Simulation summary

Q: What does r2SCAN give for Ti3Nb2C4 [C2/m, no. 12]?
A: The pressure derivative of the highest mode frequency is 3.1 cm-1/GPa, the Grüneisen constant of the highest-frequency vibration is 0.98, the lowest mode gamma of vibrations at 50 cm-1 or higher is 0.28 and the bulk modulus B is 221 GPa.

Q: What does r²SCAN with spin–orbit coupling give for p-type transport in LaYO2(O2) [Cm, no. 8]?
A: The thermopower S with 1e+18 carriers/cm³ at 600 K is 834 μV K⁻¹, the thermopower S with 1e+19 carriers/cm³ at 600 K is 635 μV K⁻¹, the thermopower S with 1e+20 carriers/cm³ at 600 K is 438 μV K⁻¹ and the thermopower S with 1e+21 carriers/cm³ at 600 K is 244 μV K⁻¹.

Q: What does r²SCAN+rVV10 and r²SCAN give for C4H14Cl2NO8Sm [P21, no. 4]?
A: The position of the strongest Raman peak is 3596 cm⁻¹, the percent of the area under the Raman spectrum due to the strongest band is 6, the Raman scattering efficiency S of the strongest mode is 27 ×10⁻⁹ per cm per sr, the combined scattering efficiency of all Raman-active modes is 460 ×10⁻⁹ per cm per sr and the average high-frequency dielectric constant ε_∞ is 2.55.

Task: estimate the r2SCAN result for tetragonal yttrium dicarbide.
Answer: mean atomic volume 13.9 Å3/atom
In experiments on it, the volume is 13.95 Å³/atom (diffraction).

Q: What does r²SCAN with spin–orbit coupling give for BaCaZnTe3 [Cmcm, no. 63]?
A: The intrinsic thermopower at 900 K is -294 μV K⁻¹.

Q: What does r2SCAN give for Ca10V6O25 [P-6, no. 174] (remark: signs depend on the cell's orientation)?
A: The ionic contribution to the Pockels coefficient r11 is 1.46 pm/V and the ionic contribution to the Pockels coefficient r22 is -0.91 pm/V.

Q: What does r²SCAN with spin–orbit coupling give for p-type transport in BaSrGeO4 [P212121, no. 19] (remark: The holes are so heavy that they may hop rather than move in bands, which the calculation assumes)?
A: The thermopower S with 1e+18 carriers/cm³ at 300 K is 744 μV K⁻¹, the thermopower S with 1e+19 carriers/cm³ at 300 K is 546 μV K⁻¹, the thermopower S with 1e+20 carriers/cm³ at 300 K is 348 μV K⁻¹ and the thermopower S with 1e+21 carriers/cm³ at 300 K is 156 μV K⁻¹.

Q: What does r²SCAN with spin–orbit coupling give for p-type transport in PbSnTe2 [R-3m, no. 166] (remark: The undoped crystal's own electrons and holes change the coefficient by 10 μV/K or more up to 10¹⁸ per cm³ at 300 K, up to 10¹⁹ at 600 K and up to 10²⁰ at 900 K, and the second set's often at heavier doping and lower temperature too. Those values hang on the gap, and on giving electrons and holes the same relaxation time. r2SCAN usually makes a gap too narrow. HSE06 gives these bands a gap of 0.06 eV)?
A: The thermopower S with 1e+18 carriers/cm³ at 600 K is 60 μV K⁻¹, the thermopower S with 1e+19 carriers/cm³ at 600 K is 202 μV K⁻¹, the thermopower S with 1e+20 carriers/cm³ at 600 K is 195 μV K⁻¹ and the thermopower S with 1e+21 carriers/cm³ at 600 K is 79 μV K⁻¹.

Task: estimate the PBEsol+U result for nickelous oxide [Fm-3m, no. 225].
Answer: highest polar LO phonon frequency 569 cm⁻¹
In experiments on it, the zone-centre LO phonon is 580 cm⁻¹.

Q: What does r²SCAN+rVV10 give for Cd2ZnTe3 [Cc, no. 9] (at 300 K)?
A: The a-axis lattice thermal conductivity is 4.3 W m-1 K-1, the lattice thermal conductivity along [010] is 3.9 W m-1 K-1 and the lattice thermal conductivity κ_l in the c direction is 3.9 W m-1 K-1.

Task: estimate the r2SCAN result for inverse spinel Mg2SnO4 [Imma] (at 600 K).
Answer: lattice thermal conductivity (k_L) 11 W m-1 K-1, phonon thermal conductivity of the isotopically pure crystal 11 W m-1 K-1, κ_lat (grain size 100 nm) 6.7 W m-1 K-1, phonon thermal diffusivity 3.2 mm²/s, constant-volume volumetric heat capacity ρc_v 3.31 MJ/(m³ K) and heat-capacity-weighted anharmonic linewidth (% of frequency) 2.0

Task: estimate the r²SCAN+rVV10 result for Cd3AsI2Br [Pm].
Answer: average second-order on-site IFC of Cd atoms 83 N/m, average second-order on-site IFC of As atoms 163 N/m, average second-order on-site IFC of I atoms 49 N/m and average second-order on-site IFC of Br atoms 56 N/m